First-principles data

C5A3 (pentacalcium trialuminate), (001) face / r²SCAN (remark: may be polar) / surface energy per unit area: 1.46 J/m2
LiNbO3-type zinc metatitanate in R3c, Y_Ti center / r²SCAN, against HSE06's band edges / depth of the donor charge transition level from the CBM: 4.30 eV / acceptor ionization energy: 0.47 eV / energy separation between the deepest defect level and the nearest band edge: 0.47 eV
Cd(C4H4N2)(SCN)2 in P21/m / r²SCAN+D4 / enthalpy of formation: 0.03 eV/atom
barium bromate in Fdd2 / HSE06 / average volume per atom: 18.5 Å³/atom; vs experiment: Ba(BrO3)2 (C2/c): volume 17.99 Å³/atom (diffraction)
LiPdSb in P63/mmc, (0001) surface / r²SCAN / workfunction: 3.55 eV
La2Te in I4/mmm, (001) surface / r²SCAN+rVV10 / surface energy per unit area: 0.91 J/m2
C2 Ga2 Hf1 Nb3 in P3m1 / r²SCAN+rVV10 / B_0: 184 GPa
As2 Cu2 Sr1 in I4/mmm / r²SCANh / density: 6.43 g/cc / decomposition energy (negative if stable): 8 meV per atom
Be7 Mg8 Pb1 Te16 in I-4 / HSEsol / enthalpy of formation: -0.68 eV/atom
Ga4 Ge1 Sb2 Te1 in I-42m / r²SCAN+rVV10 / B_0: 56 GPa
Al2 Bi1 Sb1 in I-42d, start: r²SCAN / G0W0@r²SCAN / lowest direct r2SCAN+G0W0 bandgap: 1.70 eV / ΔE_g (direct minus fundamental, G0W0 from r²SCAN): 0.02 eV
Ag2 Ba1 Ge1 Te4(010) surface in I222 / the study of adsorption in HSE06 (starting from r²SCAN's structures) / E_ads of CO (HSE06): -0.22 eV
B2 NiGa(110) surface / RPA, on RPBE's structures / E_ads(H) from the RPA: -0.02 eV / adsorption energy of CO in the random phase approximation: -0.61 eV / E_ads(H) − E_ads(CO) (RPA): 0.58 eV
Ge2 Ni5 in P63cm, Ni_i center / r²SCAN / single-atom nickel binding energy in the host: -0.30 eV / excess volume of the cell with one added Ni atom over the pristine cell: 7.3 Å³ / Δμ_tot of the cell upon incorporation of a single Ni atom: 0.00 Bohr magnetons
C2 Ga1 Zr4(023) surface in Cmcm / r²SCAN+rVV10 / workfunction: 3.63 eV
O1 Se47 Si24 in P1 / rev-vdW-DF2 / average volume per atom: 27.6 Å³/atom